## InBP2 in P3m1
GGA-PBEsol results
formation enthalpy: 0.2 eV atom⁻¹

## Mg3Mn6Ge5 in P63/m
GGA-PBE results
formation enthalpy: 0.0 eV atom⁻¹

## ordered W0.5Mo0.5O3 in I4/mmm, -0.75% (100) biaxial strain
GGA-PBEsol results
unit-cell edge length c: 15.10 Å
crystallographic density Dx: 5.741 g/cm^3
mean nearest-neighbour (NN) spacing: 1.876 Å
shortest bond length from W to its first coordination sphere: 1.859 Å
longest W–X distance (X = first-shell neighbor): 1.911 Å
strain along the (100) plane normal: 0.598 %

## CuBiTe2 in R3m, at p = 2 GPa
GGA-PBE results
dilatation ΔV/V: -5.447 %

## CsNiHfF7 in Cmcm
r²SCAN results
largest atomic spin magnetic moment: 1.790 Bohr magnetons

## cubic barium titanate, +2% (001) biaxial strain
LDA results
V/N: 13 Å³ per atom
measured: unstrained BaTiO3 (Pm-3m): volume = 12.89 Å³/atom (diffraction)

## ZrTiS4 in Pmmn
HSEsol results
theoretical lowest direct band-gap energy E_dir: 1.532 eV

## NaI in Fm-3m
HSE06+D3(BJ) results
theoretical bandgap: 4.6 eV
measured: band gap = 5.8 eV

## SrCa4S5 in R-3m
PET-OMAD-S (machine-learned potential) results
V/N: 23 Å³ per atom

## ordered Si2.5Ge0.5N4 in Pm
r²SCAN results
V/N: 11 Å³ per atom

## sodium germanate in Cmc21
r²SCAN results
cell length a: 10.86 Å
b: 6.209 Å
unit-cell edge length c: 4.879 Å
crystallographic density Dx: 3.365 g/cm^3
mean nearest-neighbour (NN) spacing: 1.924 Å
shortest bond length from Ge to its first coordination sphere: 1.725 Å
measured: a = 10.85, b = 6.21, c = 4.91 Å (diffraction, on the paper's own axes), density = 3.31 g/cm³ (orthorhombic)

## SrGaGeH in P3m1
GGA-PBE results
V/N: 20 Å³ per atom

## InGaSe2 in R3m
PBE+D2 results
hole effective mass mh* harmonically averaged over directions: 0.121 m0

## ordered TiSi0.5Ge0.5 in Pmmm, ε_[100] = +1.6%, uniaxial
GGA-PBEsol results
cell length a: 3.684 Å
b: 3.761 Å
unit-cell edge length c: 4.294 Å
crystallographic density Dx: 5.483 g/cm^3
mean nearest-neighbour (NN) spacing: 2.632 Å
shortest bond length from Ti to its first coordination sphere: 2.632 Å

## Ge2BiSbTe5 in R3m
r²SCAN results
theoretical bandgap: 0.3 eV

## silver in Fm-3m
r²SCAN results
c44: 45.93 GPa
νH: 0.369
longitudinal wave velocity of the polycrystalline aggregate: 3.741 km s⁻¹
transverse sound velocity vt of the polycrystalline aggregate: 1.705 km s⁻¹
θD^el: 221.2 K
measured: C44 = 45.4 GPa (fcc, single crystal, 298 K, adiabatic), Poisson's ratio = 0.38 (298 K), longitudinal speed of sound = 3.63 km/s (ultrasonic), transverse speed of sound = 1610 m/s (298 K), Debye temperature = 226 K (from elastic constants, T to 0 K)